DFT results

Calculations on WMo<sub>2</sub>Si<sub>6</sub> (space group Immm, #71) with PBEsol yield a length of lattice vector a of 3.196 Å, a unit-cell parameter b of 7.821 Å, a lattice parameter c of 9.593 Å, a crystallographic density D<sub>x</sub> of 7.539 g/cm³, a mean NN distance of 2.589 Å and a min. internuclear distance of 2.578 Å.
Calculations on Hf-site Ti in Hf<sub>4</sub>Co<sub>7</sub>Ge<sub>6</sub> (space group Im-3m, #229) (12.5% Ti) with PBE+rVV10L yield an electronic DOS in a window of about ±0.4 eV centered on the Fermi energy of 0.483 states/eV per atom.
Calculations on CoCuGaAs (space group Pmn2<sub>1</sub>, #31) with PET-OMat-S (machine-learned potential) yield a mean atomic volume of 14 Å³ per atom.
Calculations on neutral interstitial Cu in NaSnSb (space group P6<sub>3</sub>mc, #186) (24-atom cell) with PBEsol yield a calculated E<sub>LUMO</sub> − E<sub>HOMO</sub> of 0.000 eV.
Calculations on the (11-20) surface of GaBAsSb (space group R3m, #160) (5.8 Å film) with PET-MAD-S 1.6 (machine-learned potential) yield a surface energy γ of 0.8 J m⁻².
With PBEsol, we obtain for Cs<sub>2</sub>KGaCl<sub>6</sub> (space group F-43m, #216) a mean atomic volume of 33 Å³ per atom.
With r2SCAN, we obtain for a neutral Zn vacancy defect (site 6 of 7) in zinc sulphide (space group Cm, #8) (42-atom cell, Zn-rich) (remark: doubtful: it includes the strain energy of another functional's geometry) a defect formation energy of 4.6 eV.
With optB88-vdW, we obtain for the (11-20) surface of ZrNbN<sub>2</sub> (space group P-6m2, #187) (9.2 Å film) a WF of 4.1 eV.
With LDA, we obtain for P-site Ge in Al<sub>3</sub>PAs<sub>2</sub> (space group P3m1, #156) (under +1.2% of biaxial strain in the (0001) plane ({111} on the underlying cubic axes), 1 in 4) (remark: doubtful) a total magnetization of the cell of 0.165 μ_B and a largest on-site spin moment of 0.020 μ_B.
With PBEsol, we obtain for HfTaB<sub>4</sub> (space group Immm, #71) a Ta–neighbour distance averaged over the 12 closest atoms of 2.456 Å.
Calculations on the (010) surface of HgZn<sub>5</sub>Te<sub>6</sub> (space group Cm, #8) (6.5 Å film) with r2SCAN yield a calculated smallest valence-to-conduction band gap at the same k-point of 2.016 eV.
With PBEsol, we obtain for δ-titanium dihydride an electronic DOS in a window of about ±0.4 eV centered on the Fermi energy of 0.456 states/eV per atom.
Calculations on Ge-site B in GeSi<sub>7</sub> (space group P-43m, #215) (1 in 8) with PBE yield a length of lattice vector a of 5.477 Å, a mean dopant–neighbour distance over the 4 closest atoms of 2.084 Å and a volume change per atom of -1.673 %.
Calculations on Fe-site Zn in L12 Ni<sub>3</sub>Fe (25% Zn) with PBEsol yield an electronic DOS in a window of about ±0.4 eV centered on the Fermi energy of 0.812 states/eV per atom, a spin polarization around the Fermi energy of -47.01 %, a total magnetization of the cell of 14.92 μ_B and a largest on-site spin moment of 2.763 μ_B.
With PBE, we obtain for In<sub>6</sub>Sb<sub>3</sub>PAs<sub>2</sub> (space group P3m1, #156) a crystallographic density D<sub>x</sub> of 5.266 g/cm³, a mean NN distance of 2.717 Å, a length of lattice vector a of 4.509 Å, a lattice parameter c of 22.12 Å, a P–neighbour distance averaged over the 4 closest atoms of 2.671 Å and a Sb–neighbour distance averaged over the 4 closest atoms of 2.827 Å.
With r2SCAN, we obtain for the (010) surface of MgCd<sub>3</sub>O<sub>4</sub> (space group Cm, #8) (8.9 Å film) an electron affinity of 4.7 eV.
Calculations on the (010) surface of titania (space group Pnma, #62) (5.7 Å film) with HSE03 yield a calculated smallest valence-to-conduction band gap at the same k-point of 4.685 eV. In the lab, bulk TiO2 (anatase, I41/amd) shows a smallest direct gap of 3.5 eV.
With PBE, we obtain for InAl<sub>2</sub>AsBi<sub>2</sub> (space group Cm, #8) a ΔE<sub>f</sub> of -0.1 eV/atom.
With PBEsol, we obtain for Hg4SeS3 (space group P-43m) a crystallographic density D<sub>x</sub> of 7.694 g/cm³, a mean NN distance of 2.568 Å, a length of lattice vector a of 5.953 Å, a S–neighbour distance averaged over the 4 closest atoms of 2.557 Å and a Se–neighbour distance averaged over the 4 closest atoms of 2.641 Å.
Calculations on NiCoPtAl<sub>3</sub> (space group P4mm, #99) with PET-OMat-S (machine-learned potential) yield a ΔE<sub>f</sub> of -0.7 eV/atom.
With r2SCAN, we obtain for the (111) surface of vacancy-ordered double perovskite Rb2TeCl6 (space group Fm-3m) (12.2 Å film) an electron affinity of 3.4 eV.
Calculations on AlSi<sub>2</sub>TaO<sub>8</sub> (space group I-4m2, #119) with LDA yield a ΔE<sub>f</sub> of -3.2 eV/atom.
With r2SCAN, we obtain for Ta-site In in TaSiC<sub>2</sub> (space group P3m1, #156) (1 in 9) an electronic DOS in a window of about ±0.4 eV centered on the Fermi energy of 0.289 states/eV per atom.
Calculations on a neutral O vacancy defect (site 2 of 3) in thortveitite-type indium disilicate (33-atom cell) with PBE yield a mean radial displacement of the defect's first coordination shell (positive outward) of -0.336 Å and a largest displacement of a host atom of 0.337 Å.
Calculations on the (010) surface of InTe (space group C2/m) (4.5 Å film) with HSEsol yield an E<sub>vac</sub> − E<sub>VBM</sub> of 5.5 eV.
Calculations on the (11-20) surface of Cs2BrCl (space group R-3m) (10.0 Å film) with PBEsol yield a mean NN distance of 3.372 Å, a film thickness t from the outermost nuclear positions of 7.432 Å and a min. internuclear distance of 3.324 Å.
Calculations on Ta<sub>2</sub>W (space group Fmmm, #69) with PBEsol yield a mean atomic volume of 17 Å³ per atom.
With GLLB-SC, we obtain for an atomically thin sheet of orthorhombic germanium monosulfide (4 layers) a calculated bandgap energy of 2.3 eV. When GeS (Pnma) is measured, the band gap is 1.6 eV (nanostructure, 60 layers, absorption edge).
Calculations on the (110) surface of HfSnS<sub>4</sub> (space group I4<sub>1</sub>/a, #88) (4.4 Å film) with PBE yield an electron affinity of 4.7 eV.
Calculations on O-site N (site 6 of 10) in Ta<sub>3</sub>VO<sub>10</sub> (space group Pm, #6) (10% N) with r2SCAN (remark: doubtful) yield a largest on-site spin moment of 0.643 μ_B.
With PBEsol, we obtain for NaLiNb2O6 (space group R3) (remark: doubtful) an average electron effective mass of 1.17 mₑ.
With SCAN, we obtain for neutral Al on the Ga site (site 3 of 3) in Ga<sub>3</sub>AlN<sub>4</sub> (space group P3m1, #156) (32-atom cell, from the pure elements) (remark: doubtful: it includes the strain energy of another functional's geometry) a defect formation energy of -2.3 eV.